Computed values

normal spinel MgGa2O4, -3% biaxial strain in the (001) plane, other dimensions held by PBEsol (remark: without LO-TO splitting) -> highest-frequency Γ mode without LO–TO splitting 734 1/cm [experiment: unstrained MgGa2O4 (alloy, Fd-3m): highest zone-centre phonon = 744 cm⁻¹ (Raman)]
PbSrHf2O6 in Pmm2 by PBE (remark: without LO-TO splitting) -> highest-frequency Γ mode without LO–TO splitting 734 1/cm
Sn2GeSi3N8 in Pm, monoclinic by PET-OMat-S (machine-learned potential) (remark: without LO-TO splitting) -> highest-frequency Γ mode without LO–TO splitting 977 1/cm
In3AlO6 in R3, rhombohedral by SevenNet-0 (machine-learned potential) (remark: without LO-TO splitting) -> highest-frequency Γ mode without LO–TO splitting 597 1/cm
TaW in Cmmm by PBEsol (remark: without LO-TO splitting) -> highest-frequency Γ mode without LO–TO splitting 199 1/cm
C, sheet, -1% uniaxial strain in its plane, at right angles to a shortest lattice vector by PBE (remark: without LO-TO splitting) -> highest-frequency Γ mode without LO–TO splitting 1591 1/cm
InB3N2As2 in Pmm2, orthorhombic by rVV10 (remark: without LO-TO splitting) -> highest-frequency Γ mode without LO–TO splitting 1473 1/cm
Sc3MoN in Pm-3m, cubic by PET-OMat-S (machine-learned potential) (remark: without LO-TO splitting) -> highest-frequency Γ mode without LO–TO splitting 435 1/cm
AlB2-type ScB2 in P6/mmm, hexagonal by PBEsol (remark: without LO-TO splitting) -> highest-frequency Γ mode without LO–TO splitting 773 1/cm
cubic CdF2, on the lattice of CaF2 by r2SCAN+D3(BJ) (remark: doubtful; without LO-TO splitting) -> highest-frequency Γ mode without LO–TO splitting 309 1/cm [experiment: unstrained CdF2 (Fm-3m): highest zone-centre phonon = 315 cm⁻¹ (300 K, Raman scattering)]
BiSb in R3m, rhombohedral by PET-OMat-S (machine-learned potential) (remark: without LO-TO splitting) -> highest-frequency Γ mode without LO–TO splitting 144 1/cm
TiSiO4 in Cmmm, orthorhombic, on the lattice of SiGeO4 by PBE (remark: without LO-TO splitting) -> highest-frequency Γ mode without LO–TO splitting 895 1/cm
AlBNAs in P-6m2, hexagonal, on the lattice of AlBNP by LDA (remark: without LO-TO splitting) -> highest-frequency Γ mode without LO–TO splitting 1051 1/cm
Ti2GaP3 in P-6m2, hexagonal by PET-OMat-S (machine-learned potential) (remark: without LO-TO splitting) -> highest-frequency Γ mode without LO–TO splitting 343 1/cm
K3NaCr2O8 in P-3m1, trigonal by PBE (remark: without LO-TO splitting) -> highest-frequency Γ mode without LO–TO splitting 959 1/cm [experiment: highest zone-centre phonon = 943.5 cm⁻¹ (powder, 297 K, infrared absorption)]
hexagonal close-packed Rh by MEAM (force field) (remark: without LO-TO splitting) -> highest-frequency Γ mode without LO–TO splitting 319 1/cm
TaTe2 in R-3m, rhombohedral by PBE+D3(BJ) (remark: without LO-TO splitting) -> highest-frequency Γ mode without LO–TO splitting 221 1/cm
tetradymite-type Sb2SeTe2, +3% uniaxial strain along [11-20] by PET-MAD-S 1.6+D3(BJ) (machine-learned potential) (remark: without LO-TO splitting) -> highest-frequency Γ mode without LO–TO splitting 180 1/cm [experiment: unstrained Sb2SeTe2 (rhombohedral tetradymite-type, R-3m): highest zone-centre phonon = 168 cm⁻¹ (300 K, polarised micro-Raman)]
W4Cr2CN in P-3m1, trigonal by PET-OMat-S (machine-learned potential) (remark: without LO-TO splitting) -> highest-frequency Γ mode without LO–TO splitting 658 1/cm
cubic AlN in F-43m, cubic by LDA (remark: without LO-TO splitting) -> highest-frequency Γ mode without LO–TO splitting 666 1/cm [experiment: AlN (F-43m): highest zone-centre phonon = 646 cm⁻¹ (film, infrared spectroscopic ellipsometry)]
WTe2, two-dimensional (2D) nanosheet, +0.8% biaxial strain in its plane by PBEsol (remark: without LO-TO splitting) -> highest-frequency Γ mode without LO–TO splitting 246 1/cm
HfMoN2 in P-3m1, trigonal by LDA (remark: without LO-TO splitting) -> highest-frequency Γ mode without LO–TO splitting 595 1/cm
HfZrTi2O8 in C222, orthorhombic by PBEsol (remark: without LO-TO splitting) -> highest-frequency Γ mode without LO–TO splitting 843 1/cm
ZrSiC2 in P3m1, trigonal by PBEsol (remark: without LO-TO splitting) -> highest-frequency Γ mode without LO–TO splitting 847 1/cm